DFT results

compound  space group  functional  result  lab value
calcium carbide  I4/mmm  DFT-r2SCAN  volume 15.9 Å3/atom  CaC2 (P-1): volume 16.32 Å³/atom (diffraction)
Be₂GaPN₄  Pnma  DFT-r2SCAN  K0 223 GPa  -
Rb₃TaSe₄  Pmn2₁  r²SCAN+rVV10  calculated minimum direct energy gap 2.80 eV  -
chalcopyrite copper aluminum ditelluride  -  DFT-HSE06  calculated energy band gap 2.19 eV  band gap 2.06 eV (approximate)